DFT results

| Compound | Space group | System | experiment | Theory | Remark | Result |
|---|---|---|---|---|---|---|
| SnGeSb4Te8 | Pm | sheet, 2 layers | - | r2SCAN+D3(BJ) | doubtful | E_vac − EF 5.30 eV |
| cubic antiperovskite Ca₃GeO | Pm3̄m | Zr substitutional on Ca, 1 in 21 | - | AM05 | doubtful: it includes the strain energy of another functional's geometry | substitution energy E_sub 2.03 eV |
| YRh₂Zn₂(100) | P4/mbm | 14.4 Å film | - | r2SCAN-L | - | E_vac − EF 4.33 eV |
| BaAuGe(112̄0) | P6̄m2 | 8.9 Å film | - | r2SCAN+SOC | doubtful: it includes the strain energy of another functional's geometry | surface energy σ 0.76 J m-2 |
| Ca₂Rh₃As | R3̄m | neutral As on the Rh site, 24-atom cell | - | SOGGA | - | D(E) averaged from about 0.4 eV below to about 0.4 eV above EF 0.528 states/eV per atom |
| SrNi₄In₂(100) | I4/mcm | 7.8 Å film | - | r2SCAN meta-GGA | - | surface energy σ 1.20 J m-2 |
| BaMgAg₂In₂ | C2/m | Sr substitutional on Ba, 1 in 4 | - | HSE06 hybrid DFT | doubtful: it includes the strain energy of another functional's geometry | substitution energy E_sub 0.15 eV |
| ordered ZnSi₀.₇₅Ge₀.₂₅O₃ | Cm | - | - | rigid-ion Morse (force field) | - | mean atomic volume 12.6 Å³ per atom |
| Cs₂MoOF₅ | I4mm | - | - | PET-OMat-S (machine-learned potential) | - | G_Hill 4.26 GPa; Hill-averaged Young's modulus 11.46 GPa; second-order elastic constant C11 18.74 GPa; second-order elastic constant C12 9.45 GPa; second-order elastic constant C13 9.29 GPa; second-order elastic constant C33 16.99 GPa |
| Cs₂Ge₃Te₅(010) | C2/m | 4.3 Å film | - | HSE06 hybrid DFT | - | computed energy band gap 1.10 eV |
| Hf2TaS3Se3 | P3m1 | neutral S-on-Hf antisite (site 1 of 2), 36-atom cell | - | v2-sregTM | - | D(E) averaged from about 0.4 eV below to about 0.4 eV above EF 0.254 states/eV per atom |
| Ta₃Nb₂TiC₆ | P1̄ | B substitutional on C (next to 2 Nb, 3 Ta and 1 Ti), 1 in 12 | - | SG4 | doubtful: it includes the strain energy of another functional's geometry | substitution energy E_sub 0.20 eV |
| AlVO4 | C2/m | (001) surface, 6.0 Å film | - | DFT (PBEsol) | - | conduction band minimum below the vacuum level 4.64 eV |
| LaAg₂Al₂(100) | P4/nmm | 6.6 Å film | - | PET-MAD-S 1.6 (machine-learned potential) | - | surface energy σ 1.23 J m-2 |
| Cu₂CdSiS₄(100) | I4̄2m | 8.1 Å film | - | DFT-LDA | - | ionisation energy 5.60 eV |
| silicon phosphide | R3̄m | - | SiP (Cmc21): volume = 20.64 Å³/atom (293 K, diffraction) | HSE06+D3 | - | mean atomic volume 20.5 Å³ per atom |
| wurtzite GaN | P63mc | Se substituting for Ga, 1 in 18 | - | PBEsol+U+SOC | - | total magnetization of the cell 0.997 μB; maximum atom-resolved spin moment 0.291 μB; maximum on-site orbital magnetic moment (absolute value) 0.013 μB |
| Pb₄SnSe₂Te₃(010) | Imm2 | 12.6 Å film | - | DFT (PBEsol) | - | computed minimum direct energy gap 0.742 eV |
| NbNiSn | P63/mmc | In substituting for Sn, 1 in 12 | - | HSE06 hybrid DFT | - | substitution energy E_sub 0.40 eV |
| magnesium silicide(010) | Pnma | 8.3 Å film | - | HSE06 hybrid DFT | doubtful | conduction band minimum below the vacuum level 3.62 eV |
| Mg₃RuRh₂Sn₃ | P6̄2m | - | - | DFT (PBEsol) | - | G_Hill 48.39 GPa; Hill-averaged Young's modulus 127.3 GPa; second-order elastic constant C11 202.5 GPa; second-order elastic constant C12 109.3 GPa; second-order elastic constant C13 75.00 GPa; second-order elastic constant C33 140.2 GPa |
| Pt₂Al | Fm3̄m | Ir substitutional on Pt, 1 in 16 | - | r2SCAN meta-GGA | - | D(E) averaged from about 0.4 eV below to about 0.4 eV above EF 0.323 states/eV per atom |
| Ba2SrSnO | P4/mmm | - | - | PBE0 | - | mean atomic volume 30.8 Å³ per atom |
| Cs2PbF2Cl2 | I4/mmm | (100) surface, 12.2 Å film | - | DFT-LDA | - | conduction band minimum below the vacuum level 1.97 eV |